Simulation summary

With PBEsol with spin–orbit coupling, we obtain for Ir3Ge7-type Mo3Sb7 a free-carrier plasma frequency of 2.0 eV, a root-mean-square Fermi velocity of 0.18 ×10⁶ m/s, a spin-summed density of states at the Fermi energy of 0.99 per eV per atom, an electron–phonon coupling constant λ of 0.89, a transport e-ph coupling strength (λtr) of 0.93 and a phonon energy ħω where cumulative λtr(ω) reaches λtr/2 of 14 meV. In experiments on Mo3Sb7 (Im-3m), the electron–phonon coupling constant is 0.57 (polycrystal, by McMillan's formula, McMillan equation).
Calculations on L12 HfAl3 with PBEsol with spin–orbit coupling yield a free-carrier plasma frequency of 7.1 eV, a root-mean-square Fermi velocity of 0.88 ×10⁶ m/s, a spin-summed density of states at the Fermi energy of 0.42 per eV per atom, an electron–phonon coupling constant λ of 0.36, a transport e-ph coupling strength (λtr) of 0.38 and a phonon energy ħω where cumulative λtr(ω) reaches λtr/2 of 23 meV.
Calculations on beta-Ta (space group P-421m, No. 113) with DFT (r2SCAN) yield a free-carrier plasma frequency of 1.9 eV, a root-mean-square Fermi velocity of 0.16 ×10⁶ m/s, a spin-summed density of states at the Fermi energy of 0.91 per eV per atom, an electron–phonon coupling constant λ of 0.65, a transport e-ph coupling strength (λtr) of 0.67 and a phonon energy ħω where cumulative λtr(ω) reaches λtr/2 of 13 meV. As measured, Ta (Im-3m) has a plasma energy of 7.2 eV (295 K, Drude fit) and an electron–phonon coupling constant of 0.69 (empirical, from tunnelling, Tc and specific heat).
Calculations on ErNiP (space group P63/mmc, No. 194) with DFT (r2SCAN) yield a free-carrier plasma frequency of 3.7 eV, a root-mean-square Fermi velocity of 0.44 ×10⁶ m/s, an ω_log of 18 meV, an Allen–Dynes root-mean-square phonon frequency ω2 of 24 meV, a λ⟨(ħω)²⟩ of 190 meV² and a phonon energy at 50% of the integrated e-ph coupling strength λ of 18 meV.